* CuPt-ordered InGaSb2: PBE+D3(BJ) lowest zone-center optical phonon frequency (negative if imaginary) 34.63 cm-1
* InGa3N4 in P3m1: PBE0@PBE calculated smallest valence-to-conduction band gap at the same k-point 2.081 eV [experiment: In0.25Ga0.75N (alloy, wurtzite, P63mc): band gap 2.71 eV (film, spectroscopic ellipsometry)]
* rhombohedral MgZn4O5 in R3m, #160, at 5 GPa: PBEsol V/N 11.5 Å³ per atom
* trigonal Al4TeSeS2 in P3m1, #156: GW (G0W0@PBE) calculated smallest valence-to-conduction band gap at the same k-point 2.111 eV
* trigonal MgCdZn2O4 in P3m1, #156, (0001)-plane biaxial strain: +1.5%: PBEsol out-of-plane strain ε⊥ for the (0001) orientation -1.580 %
* hexagonal diamond Si in P63/mmc: GFN1-xTB (tight binding) (remark: without LO-TO splitting) highest optical phonon frequency at Γ 439 cm-1 [experiment: highest zone-centre phonon 516 cm⁻¹ (4-layer polytype, powder, Raman at room temperature)]
* orthorhombic Ge2N2O in Cmc2_1, #36, uniaxial [001] strain of -1.5%, laterally clamped: LDA+SOC effective mass of electrons 0.33 mₑ
* alpha-cadmium sulphate: PET-OMat-S (machine-learned potential) V/N 13.1 Å³ per atom [experiment: volume 12.12 Å³/atom (diffraction)]
* rhombohedral Ti5RuAlC3 in R3m, #160, +2% [0001] uniaxial strain: MACE-MPA-0 (machine-learned potential) V/N 12.8 Å³ per atom
* monoclinic MnCoAs4 in P2/m, #10: LDA near-Fermi-level density of states (DOS, window half-width ≈ 0.2 eV) 0.499 states/eV per atom, spin polarisation of the electronic states near the Fermi level -53.63 %, maximum local spin moment 0.577 μB
* GaAl4As5 in R3m, +1.2% uniaxial strain along [0001]: LDA V/N 22.5 Å³ per atom
* HgNi2As2O8 in Fddd: PBE+U V/N 13.4 Å³ per atom
* Mo4SSeTe6 in P3m1, +1.6% biaxial strain in the (0001) plane, other dimensions held: r2SCAN+rVV10 calculated VBM–CBM gap 0.00 eV
* Ba5Cr2BiO10 in I4/mmm: PBE+U V/N 16.3 Å³ per atom
* HfTiO4 in Pc: PBEsol ρ 7.533 g/cc, mean nearest-neighbor separation 1.910 Å, a-axis length 4.927 Å, lattice parameter b 4.942 Å, lattice parameter c 5.294 Å, β (conventional cell) 96.83 ° [experiment: HfTiO4 (Pbcn): density 7.21 g/cm³]
* tetragonal BaSrIrO4 in I4mm, #107, -3% [100] uniaxial strain: MACE-MPA-0 (machine-learned potential) strain energy 5.904 meV/atom, longitudinal stress in uniaxial tension (+) or compression (−) -4.435 GPa
* trigonal TiMoN2 in P3m1, #156: AM05 near-Fermi-level density of states (DOS, window half-width ≈ 0.4 eV) 0.398 states/eV per atom
* InGa2AlO6 in R3, -0.75% biaxial strain in the (0001) plane: MACE-MPA-0 (machine-learned potential) V/N 10.3 Å³ per atom
* rhombohedral Y3InS3Se3 in R3m, #160: PBE+D3(BJ) ρ 4.652 g/cc, mean nearest-neighbor separation 2.709 Å, a-axis length 4.007 Å, lattice parameter c 55.05 Å, mean distance d_avg of the 6 nearest atoms from the Y site 2.803 Å
* orthorhombic BiSbO2Te2 in Cmmm, #65: PBE a-axis length 7.356 Å, lattice parameter b 12.04 Å, lattice parameter c 3.327 Å, ρ 6.964 g/cc, mean nearest-neighbor separation 2.479 Å, shortest center-to-vertex distance in the O coordination polyhedron 2.159 Å
* cubic Al4Sb3As in P-43m, #215: PBE+SOC (remark: doubtful: it includes the strain energy of another functional's geometry) heat of formation -0.25 eV atom⁻¹
* hexagonal VReS2Te2 in P-6m2, #187, (0001)-plane biaxial strain: -1.5%: r2SCAN+rVV10 calculated VBM–CBM gap 0.00 eV
* orthorhombic SnCaHf2O6 in Amm2, #38: HSE06@PBE calculated VBM–CBM gap 4.36 eV
* monoclinic AgNi2Al3 in P2/m, #10: PBEsol V/N 13.3 Å³ per atom